Calculated properties

At the r²SCAN level, NaAlGeO₄ (No. 62) shows a magnetic moment per atom of 0.0 μB per atom.
According to r²SCAN, ScZr8Cd (P21/m) has a D_calc of 6.37 g/cm^3, a formation energy ΔEcp relative to the most competing phases of 42 meV per atom, a cohesive energy (E_coh) of 5.08 eV/atom and a DOS(EF) of 0.74 per eV per atom.
At the r²SCAN level, Na₂ZnSiSe₄ (No. 5) shows a D_calc of 3.85 g/cm^3, a formation energy ΔEcp relative to the most competing phases of 36 meV per atom and a cohesive energy (E_coh) of 3.24 eV/atom.
At the r2SCAN with spin-orbit coupling level, calcite-type iron borate shows a spin canting angle of 0.89 deg and a canting-induced net magnetic moment per magnetic atom of 0.074 μB.
At the r²SCAN level, Si₅As₂P₂H₈ (No. 5) shows a magnetic moment per atom of 0.0 μB per atom.
At the r2SCAN+D3 level, CsAgBi₂S₄ (No. 36) shows a cell volume per atom of 28 Å³ per atom.
According to G0W0 from r2SCAN, before the exciton, RbYO₂ (No. 166) has a calculated G₀W₀ quasiparticle gap (excitonic effects neglected) of 6.03 eV.
According to HSEsol, KAlTe2 (I-42d) has a calculated electronic band gap Eg with SOC included of 2.84 eV and a formation energy ΔEcp relative to the most competing phases of 39 meV per atom.
At the r²SCAN level, BiSnS₂ (No. 166) shows a formation energy per atom of -0.2 eV/atom.
According to r²SCAN, CsGaO₂ (No. 46) has a formation energy per atom of -2.0 eV/atom.
At the r²SCAN level, FeAlF₆ (No. 225) shows a formation energy per atom of -3.2 eV/atom.
At the r2SCAN+U level, Rb₂VOCl₄ (No. 99) shows a B0 of 14 GPa.
At the r²SCAN level, Co₉P (No. 83) shows a magnetic moment per atom of 1.6 μB per atom.
According to PBE, Ni₄CuAl₃ (No. 229) has a formation energy per atom of -0.5 eV/atom.
At the r2SCAN+D3 level, GdTeBr (Pmmn) shows a magnetic moment per atom of 0.0 μB per atom.
According to r2SCAN+U, iron(II) molybdate (No. 13) has a cell volume per atom of 13 Å³ per atom.
According to r²SCAN, AgVCl₆ (No. 148) has a magnetic moment per atom of 0.0 μB per atom.
At the r²SCAN level, Ag₂ZrIn (No. 225) shows a D_calc of 9.08 g/cm^3, a formation energy ΔEcp relative to the most competing phases of 60 meV per atom, a cohesive energy (E_coh) of 3.61 eV/atom and a DOS(EF) of 0.36 per eV per atom.
According to r2SCAN+rVV10, CaMn₃Te₄ (No. 43) has a magnetic moment per atom of 0.0 μB per atom.
According to vdW-DF3-opt2, RbKO (No. 166) has a formation energy per atom of -1.1 eV/atom.
At the rev-vdW-DF2 level, thallium(I) orthoborate (No. 189) shows a magnetic moment per atom of 0.0 μB per atom.
At the r2SCAN+U level, ZnNi₂(BO₃)₂ (No. 58) shows a formation energy per atom of -2.0 eV/atom.
According to G0W0 from r2SCAN, SrB₂O₃F₂ (No. 185) has an offset of the lowest direct bandgap above the fundamental bandgap in one-shot GW before excitonic corrections of 0.03 eV.
According to r²SCAN, LiLaSnP₂ (No. 166) has a magnetic moment per atom of 0.0 μB per atom.
According to r²SCAN, LiZn₂AlS₄ (No. 82) has a D_calc of 3.12 g/cm^3, a formation energy ΔEcp relative to the most competing phases of 13 meV per atom and a cohesive energy (E_coh) of 3.71 eV/atom.
At the r²SCAN level, PtGeTe (No. 29) shows a formation energy per atom of -0.5 eV/atom.
According to r2SCAN+rVV10, PaOF₃ (No. 63) has a magnetic moment per atom of 0.0 μB per atom.
At the HSE06 level, arsine (No. 198) shows a calculated Eg (direct) of 5.23 eV.
When LiCaAlF6 (P-31c) is measured, the optical gap is 11.07 eV (VUV absorption edge at 112 nm). According to PBE0, LiCaAlF6 (P-31c) has a calculated band-gap energy of 10.9 eV.
According to r2SCAN+rVV10, CsAlTi₂O₆ (No. 88) has a formation energy per atom of -3.1 eV/atom.
Measurements on As2SeS2 (amorphous) find an optical gap of 1.79 eV (298 K, glass; edge at 15% transmission, 0.178 cm thick (absorption about 8 cm-1), optical transmission). At the HSE06 level, As₂SeS₂ (No. 5) shows a calculated band-gap energy of 1.9 eV.
According to PBE, Cs₂CaYbF₆ (No. 225) has a magnetic moment per atom of 0.0 μB per atom.